First-principles data

When CaMg3H4P4 (space group P2) is calculated with MACE-MPA-0 (machine-learned potential) (remark: doubtful: it relaxed to a cell whose proportions differ from the given one's by over 8%), the G_VRH is 9.87 GPa, the VRH Young's modulus is 25.82 GPa, the νH is 0.308, the polycrystalline longitudinal elastic wave velocity vl is 4.422 km/s, the vt (polycrystal) is 2.331 km/s and the ΘD (elastic) is 294.2 K.
We ran DFT-PBEsol on orthorhombic Hg3CdSSeTe2 (space group No. 38) and found that its G_VRH is 13.10 GPa, its VRH Young's modulus is 35.99 GPa, its highest Γ-point phonon frequency of the simulation cell is 226.8 cm-1, its mixing energy relative to Hg4SSeTe2 and Cd4SSeTe2 in the Amm2 structure is -1.867 meV atom⁻¹, its νH is 0.374 and its polycrystalline longitudinal elastic wave velocity vl is 2.974 km/s.
We ran DFT-PBEsol on monoclinic GaTlCl2F4 (space group No. 12) and found that its G_VRH is 20.29 GPa, its VRH Young's modulus is 47.82 GPa, its highest Γ-point phonon frequency of the simulation cell is 495.5 cm-1, its νH is 0.179, its polycrystalline longitudinal elastic wave velocity vl is 3.147 km/s and its vt (polycrystal) is 1.968 km/s.
When tetragonal Al3Co4Si (space group No. 123) is calculated with hybrid DFT (HSE06) (remark: doubtful), the G_VRH is 101.1 GPa, the VRH Young's modulus is 246.5 GPa, the elastic constant C11 is 216.0 GPa, the elastic constant C12 is 105.8 GPa, the elastic constant C13 is 97.83 GPa and the elastic constant C33 is 289.6 GPa.
We ran PET-OMAD-S (machine-learned potential) on cubic AlNi (space group No. 198) and found that its G_VRH is 78.56 GPa, its VRH Young's modulus is 201.3 GPa, its elastic constant C11 is 279.8 GPa, its elastic constant C12 is 90.29 GPa, its elastic constant C44 is 69.30 GPa and its νH is 0.281. As measured, AlNi (Pm-3m) has a shear modulus of 71.5 GPa (polycrystal, 295 K) and a Poisson's ratio of 0.31 (single crystal, aggregate average of measured single-crystal constants). As measured, AlNi (B2, Pm-3m) has a Young's modulus of 188 GPa (polycrystal, 298 K, stoichiometric).
We ran MACE-MPA-0 (machine-learned potential) on trigonal Sn2Ni2ScLa (space group No. 164) and found that its G_VRH is 42.11 GPa, its VRH Young's modulus is 108.2 GPa, its elastic constant C11 is 169.2 GPa, its elastic constant C12 is 70.06 GPa, its elastic constant C13 is 48.95 GPa and its elastic constant C33 is 108.0 GPa.
When rhombohedral Au2GaSb (space group No. 166) is calculated with PET-OMAD-S (machine-learned potential) (remark: doubtful: it relaxed to a cell whose proportions differ from the given one's by over 8%), the G_VRH is 22.22 GPa, the VRH Young's modulus is 62.13 GPa, the elastic constant C11 is 149.4 GPa, the elastic constant C12 is 88.92 GPa, the elastic constant C13 is 89.43 GPa and the elastic constant C33 is 104.0 GPa.
When SnSi3GeO9 (space group C2) is calculated with HISS, the G_VRH is 67.84 GPa, the VRH Young's modulus is 171.2 GPa, the highest Γ-point phonon frequency of the simulation cell is 1136 cm-1, the mixing energy relative to SnGe4O9 and SnSi4O9 in the C2 structure is -24.55 meV atom⁻¹, the νH is 0.262 and the polycrystalline longitudinal elastic wave velocity vl is 6.990 km/s.
When Ga7P2N4Sb (space group R3m) is calculated with MACE-MPA-0 (machine-learned potential), the G_VRH is 19.40 GPa, the VRH Young's modulus is 51.19 GPa, the elastic constant C11 is 100.9 GPa, the elastic constant C12 is 32.04 GPa, the elastic constant C13 is 17.25 GPa and the elastic constant C33 is 91.58 GPa.
When cubic InCuAuZr (space group No. 216) is calculated with PET-MAD-S 1.6 (machine-learned potential), the G_VRH is 31.36 GPa, the VRH Young's modulus is 86.49 GPa, the elastic constant C11 is 140.7 GPa, the elastic constant C12 is 108.3 GPa, the elastic constant C44 is 48.69 GPa and the νH is 0.379.
When rhombohedral Al4In3As7 (space group No. 160) is calculated with PET-OMat-S (machine-learned potential), the G_VRH is 31.53 GPa, the VRH Young's modulus is 79.97 GPa, the elastic constant C11 is 103.8 GPa, the elastic constant C12 is 36.14 GPa, the elastic constant C13 is 30.60 GPa and the elastic constant C33 is 115.7 GPa.
When rhombohedral Pt2HfS6 (space group No. 148) is calculated with rVV10, the G_VRH is 20.95 GPa, the VRH Young's modulus is 53.67 GPa, the elastic constant C11 is 121.2 GPa, the elastic constant C12 is 41.61 GPa and the elastic constant C13 is 21.94 GPa.